Relaxed structures from a DFT study of interstitial Mn in MoTe2 (P63/mmc)

They can include metastable forms and reference structures, such as a clean host or a free molecule. Learned potentials proposed many of the starting structures, and made any amorphous part.

A periodic cell (MnMo18Te36, charge +3, net moment 2 μB), relaxed in DD-RSH-CAM:
55
Lattice="10.6266 0 0 5.3133 9.2029 0 0 0 14.1809" pbc="T T T"
Te 10.633 4.219 1.594
Te 8.963 7.102 1.587
Te 12.329 7.117 1.564
Te 5.314 0.998 1.719
Te 3.521 4.099 1.716
Te 7.101 4.096 1.704
Te 1.823 1.054 1.763
Te 8.803 1.063 1.772
Te 5.322 7.087 1.773
Mn 0.002 0 3.521
Mo 3.608 2.082 3.503
Mo 7.006 2.09 3.505
Mo 10.633 2.451 3.506
Mo 5.315 5.014 3.504
Mo 8.877 5.13 3.504
Mo 12.366 5.164 3.505
Mo 7.439 7.983 3.504
Mo 13.823 7.982 3.504
Mo 10.651 8.118 3.503
Te 8.796 1.067 5.248
Te 5.321 7.082 5.243
Te 5.311 0.999 5.29
Te 1.83 1.058 5.253
Te 3.522 4.099 5.293
Te 7.101 4.098 5.306
Te 10.631 4.22 5.42
Te 8.963 7.102 5.423
Te 12.328 7.119 5.447
Te 3.538 2.045 8.869
Te 7.081 2.045 8.87
Te 10.624 2.046 8.871
Te 5.31 5.114 8.869
Te 8.848 5.112 8.88
Te 12.399 5.113 8.879
Te 7.081 8.183 8.871
Te 10.624 8.188 8.88
Te 14.169 8.184 8.873
Mo 1.774 1.027 10.647
Mo 5.316 1.034 10.647
Mo 8.859 1.028 10.646
Mo 3.552 4.089 10.644
Mo 7.08 4.09 10.646
Mo 10.631 4.091 10.645
Mo 5.319 7.161 10.646
Mo 8.857 7.164 10.647
Mo 12.405 7.164 10.646
Te 3.54 2.041 12.417
Te 7.084 2.041 12.417
Te 10.626 2.041 12.416
Te 5.311 5.109 12.415
Te 8.85 5.105 12.403
Te 12.403 5.105 12.403
Te 7.083 8.178 12.415
Te 10.626 8.182 12.405
Te 14.171 8.178 12.413

A periodic cell (MnMo18Te36, charge -3), relaxed in DD-RSH-CAM with forces of up to 0.17 eV/Å left:
55
Lattice="10.6266 0 0 5.3133 9.2029 0 0 0 14.1809" pbc="T T T"
Te 10.638 4.195 1.628
Te 8.956 7.124 1.64
Te 12.316 7.111 1.621
Te 5.321 1.022 1.744
Te 1.755 1.011 1.805
Te 8.858 1.034 1.834
Te 3.523 4.098 1.763
Te 7.127 4.115 1.759
Te 5.326 7.154 1.801
Mo 3.571 2.047 3.519
Mo 7.051 2.075 3.528
Mo 10.597 2.386 3.518
Mo 5.316 5.075 3.514
Mo 12.323 5.147 3.53
Mo 8.957 5.159 3.527
Mo 7.368 7.986 3.539
Mo 13.863 8.004 3.528
Mo 10.634 8.124 3.525
Mn 15.933 9.197 3.552
Te 1.779 1.005 5.248
Te 8.838 1.04 5.246
Te 5.328 7.146 5.229
Te 5.317 1.02 5.3
Te 3.536 4.091 5.289
Te 7.116 4.119 5.284
Te 10.643 4.182 5.426
Te 8.966 7.114 5.418
Te 12.312 7.114 5.432
Te 3.569 2.036 8.826
Te 7.099 2.046 8.848
Te 5.33 5.129 8.839
Te 8.779 5.135 8.756
Te 7.073 8.148 8.81
Te 14.165 8.192 8.847
Te 10.688 2.095 8.939
Te 12.401 5.066 8.903
Te 10.596 8.157 8.897
Mo 1.901 0.921 10.623
Mo 8.845 1.027 10.625
Mo 5.324 1.052 10.622
Mo 3.643 4.053 10.622
Mo 7.107 4.122 10.621
Mo 10.449 4.266 10.621
Mo 8.764 7.085 10.622
Mo 5.325 7.176 10.623
Mo 12.418 7.154 10.623
Te 10.687 2.098 12.307
Te 12.4 5.062 12.341
Te 10.594 8.155 12.349
Te 3.571 2.035 12.418
Te 7.097 2.048 12.398
Te 5.329 5.128 12.404
Te 7.074 8.148 12.436
Te 14.162 8.191 12.4
Te 8.777 5.136 12.486

A periodic cell (MnMo18Te36, charge -3, net moment 6 μB), relaxed in DD-RSH-CAM with forces of up to 0.12 eV/Å left:
55
Lattice="10.6266 0 0 5.3133 9.2029 0 0 0 14.1809" pbc="T T T"
Te 10.63 4.195 1.598
Te 8.952 7.118 1.602
Te 12.313 7.117 1.592
Te 1.812 1.042 1.806
Te 5.323 0.974 1.771
Te 8.813 1.052 1.796
Te 3.49 4.122 1.798
Te 7.166 4.126 1.772
Te 5.317 7.098 1.8
Mo 3.595 2.048 3.526
Mo 7.033 2.077 3.526
Mo 10.619 2.443 3.528
Mo 5.343 5.043 3.526
Mo 9.018 5.21 3.526
Mo 12.228 5.212 3.527
Mo 7.422 7.973 3.528
Mo 10.63 8.027 3.527
Mo 13.816 7.975 3.527
Mn 15.929 9.197 3.548
Te 1.818 1.047 5.255
Te 5.324 0.976 5.282
Te 8.807 1.056 5.265
Te 3.491 4.121 5.255
Te 7.165 4.126 5.28
Te 5.316 7.089 5.26
Te 10.629 4.196 5.458
Te 8.953 7.118 5.452
Te 12.313 7.117 5.463
Te 3.559 2.041 8.832
Te 5.318 5.119 8.832
Te 8.794 5.129 8.793
Te 7.073 8.145 8.812
Te 14.17 8.191 8.836
Te 7.092 2.043 8.851
Te 10.673 2.077 8.911
Te 12.41 5.101 8.875
Te 10.61 8.166 8.876
Mo 1.854 0.918 10.621
Mo 5.317 1.033 10.621
Mo 8.855 1.013 10.623
Mo 3.608 4.081 10.621
Mo 7.089 4.111 10.621
Mo 10.514 4.22 10.619
Mo 8.804 7.118 10.621
Mo 5.309 7.169 10.62
Mo 12.423 7.172 10.621
Te 10.674 2.079 12.33
Te 3.558 2.041 12.411
Te 7.091 2.044 12.393
Te 5.317 5.122 12.409
Te 8.795 5.129 12.447
Te 12.41 5.1 12.364
Te 7.072 8.145 12.429
Te 10.61 8.165 12.366
Te 14.171 8.189 12.406

A periodic cell (MnMo18Te36, charge +3), relaxed in DD-RSH-CAM:
55
Lattice="10.6266 0 0 5.3133 9.2029 0 0 0 14.1809" pbc="T T T"
Te 10.598 4.228 1.619
Te 8.928 7.11 1.613
Te 12.296 7.125 1.586
Te 5.275 1.005 1.738
Te 3.485 4.103 1.735
Te 7.064 4.103 1.728
Te 1.79 1.062 1.784
Te 8.762 1.071 1.791
Te 5.283 7.091 1.794
Mn 10.591 0.008 3.527
Mo 3.575 2.091 3.527
Mo 6.962 2.093 3.527
Mo 10.597 2.454 3.527
Mo 5.271 5.018 3.526
Mo 8.84 5.138 3.527
Mo 12.338 5.17 3.528
Mo 7.4 7.994 3.526
Mo 13.788 7.99 3.527
Mo 10.619 8.132 3.526
Te 5.273 1.006 5.316
Te 1.789 1.064 5.27
Te 8.762 1.072 5.264
Te 3.486 4.105 5.319
Te 7.063 4.104 5.327
Te 5.283 7.092 5.259
Te 10.597 4.229 5.436
Te 8.928 7.112 5.441
Te 12.296 7.127 5.468
Te 3.539 2.044 8.849
Te 5.311 5.114 8.849
Te 7.082 2.044 8.851
Te 10.625 2.045 8.851
Te 8.848 5.112 8.861
Te 12.4 5.112 8.86
Te 7.082 8.182 8.851
Te 10.624 8.188 8.862
Te 14.169 8.183 8.852
Mo 1.776 1.027 10.622
Mo 5.316 1.034 10.624
Mo 8.861 1.027 10.623
Mo 3.553 4.088 10.621
Mo 7.081 4.09 10.622
Mo 10.631 4.092 10.621
Mo 5.318 7.162 10.622
Mo 8.858 7.163 10.623
Mo 12.406 7.164 10.623
Te 3.54 2.041 12.395
Te 7.085 2.041 12.395
Te 10.627 2.041 12.393
Te 5.312 5.11 12.393
Te 8.851 5.105 12.383
Te 12.403 5.106 12.382
Te 7.083 8.178 12.393
Te 10.627 8.182 12.385
Te 14.172 8.178 12.393

A periodic cell (MnMo18Te36, charge +1, net moment 6 μB), relaxed in HSE06:
55
Lattice="10.6266 0 0 5.3133 9.2029 0 0 0 14.1809" pbc="T T T"
Mn 5.305 9.153 0.042
Te 5.311 1.041 1.844
Te 1.79 1.076 1.849
Te 3.512 4.089 1.792
Te 7.08 4.085 1.844
Te 10.636 4.088 1.823
Te 12.398 7.166 1.844
Te 8.847 1.039 1.892
Te 5.349 7.13 1.928
Te 8.857 7.162 1.853
Mo 3.536 2.083 3.612
Mo 7.067 2.051 3.619
Mo 10.643 2.065 3.626
Mo 5.236 4.999 3.619
Mo 8.888 5.082 3.603
Mo 12.396 5.097 3.603
Mo 10.629 8.199 3.609
Mo 14.147 8.18 3.629
Mo 7.126 8.287 3.628
Te 5.347 7.13 5.344
Te 5.306 1.036 5.38
Te 8.858 1.03 5.385
Te 1.786 1.073 5.421
Te 3.509 4.082 5.421
Te 7.09 4.093 5.382
Te 10.636 4.096 5.392
Te 8.863 7.154 5.37
Te 12.39 7.156 5.378
Te 3.552 2.049 8.787
Te 7.07 2.048 8.781
Te 10.623 2.057 8.782
Te 5.312 5.098 8.781
Te 8.857 5.108 8.787
Te 12.39 5.11 8.79
Te 7.098 8.17 8.781
Te 10.625 8.175 8.782
Te 14.152 8.167 8.783
Mo 1.784 1.03 10.542
Mo 8.842 1.033 10.54
Mo 5.318 7.139 10.539
Mo 5.318 1.015 10.566
Mo 3.541 4.097 10.566
Mo 7.089 4.092 10.564
Mo 10.627 4.107 10.569
Mo 8.881 7.147 10.563
Mo 12.374 7.146 10.566
Te 3.541 2.041 12.333
Te 7.082 2.043 12.336
Te 10.621 2.045 12.294
Te 5.314 5.108 12.336
Te 8.852 5.108 12.347
Te 12.393 5.108 12.346
Te 7.096 8.168 12.282
Te 10.624 8.175 12.347
Te 14.157 8.17 12.279

A periodic cell (MnMo18Te36, charge +1, net moment 4 μB), relaxed in DD-RSH-CAM:
55
Lattice="10.6266 0 0 5.3133 9.2029 0 0 0 14.1809" pbc="T T T"
Mn 5.315 9.185 0.049
Te 5.311 1.021 1.827
Te 3.548 4.096 1.814
Te 7.091 4.105 1.812
Te 10.627 4.12 1.803
Te 8.898 7.139 1.758
Te 12.374 7.142 1.776
Te 1.783 1.032 1.912
Te 8.827 1.051 1.886
Te 5.317 7.175 1.945
Mo 3.567 2.068 3.6
Mo 7.051 2.07 3.599
Mo 10.604 2.135 3.619
Mo 5.315 5.069 3.601
Mo 8.86 5.135 3.591
Mo 12.397 5.117 3.592
Mo 7.244 8.115 3.624
Mo 10.621 8.147 3.591
Mo 14.026 8.158 3.622
Te 5.316 7.185 5.334
Te 1.773 1.027 5.355
Te 5.312 1.018 5.363
Te 8.838 1.044 5.373
Te 3.544 4.096 5.378
Te 7.094 4.103 5.377
Te 10.627 4.13 5.389
Te 8.912 7.129 5.437
Te 12.359 7.132 5.419
Te 3.552 2.047 8.789
Te 7.068 2.048 8.789
Te 10.625 2.056 8.789
Te 5.311 5.096 8.789
Te 8.854 5.106 8.795
Te 12.395 5.108 8.793
Te 7.097 8.168 8.786
Te 10.626 8.175 8.797
Te 14.152 8.169 8.79
Mo 8.838 1.034 10.549
Mo 5.317 7.139 10.548
Mo 1.79 1.029 10.551
Mo 5.314 1.019 10.581
Mo 3.538 4.091 10.579
Mo 7.089 4.091 10.579
Mo 10.63 4.114 10.577
Mo 8.878 7.144 10.575
Mo 12.378 7.142 10.577
Te 10.623 2.055 12.293
Te 7.098 8.165 12.292
Te 14.153 8.168 12.287
Te 3.538 2.04 12.355
Te 7.08 2.041 12.356
Te 5.311 5.108 12.353
Te 8.852 5.105 12.365
Te 12.395 5.106 12.363
Te 10.624 8.174 12.36

A periodic cell (MnMo18Te36, atomic moments summing to 2.8 μB), relaxed in r2SCAN+rVV10:
55
Lattice="10.6266 0 0 5.3133 9.2029 0 0 0 14.1809" pbc="T T T"
Te 1.77 1.021 1.766
Te 5.314 1.018 1.774
Te 8.858 1.023 1.765
Te 3.539 4.092 1.772
Te 7.09 4.093 1.774
Te 10.628 4.091 1.763
Te 5.315 7.161 1.765
Te 8.857 7.16 1.764
Te 12.401 7.16 1.762
Mo 3.534 2.042 3.56
Mo 7.083 2.043 3.56
Mo 10.622 2.046 3.56
Mo 5.309 5.116 3.559
Mo 8.858 5.116 3.56
Mo 12.389 5.117 3.56
Mo 7.082 8.178 3.562
Mo 10.625 8.173 3.561
Mo 14.164 8.179 3.561
Te 5.313 1.019 5.346
Te 3.539 4.093 5.345
Te 7.089 4.094 5.346
Te 1.769 1.022 5.355
Te 8.858 1.023 5.356
Te 10.629 4.09 5.357
Te 5.314 7.159 5.356
Te 8.858 7.159 5.359
Te 12.401 7.159 5.36
Te 3.615 2.088 8.735
Te 6.995 2.088 8.749
Te 5.305 5.015 8.748
Te 10.621 2.061 8.903
Te 8.831 5.097 8.854
Te 12.397 5.109 8.863
Te 7.097 8.166 8.904
Te 10.624 8.185 8.86
Te 14.16 8.176 8.902
Mn 0.007 0.001 10.654
Mo 5.306 1.079 10.651
Mo 2.069 1.193 10.653
Mo 8.571 1.19 10.652
Mo 3.589 4.055 10.652
Mo 7.029 4.059 10.652
Mo 10.613 4.128 10.653
Mo 5.317 6.823 10.654
Mo 8.888 7.125 10.652
Mo 12.375 7.146 10.652
Te 10.62 2.061 12.404
Te 12.398 5.109 12.44
Te 7.099 8.166 12.403
Te 10.624 8.186 12.441
Te 14.159 8.176 12.404
Te 8.829 5.098 12.451
Te 3.618 2.088 12.569
Te 6.993 2.088 12.554
Te 5.304 5.013 12.559
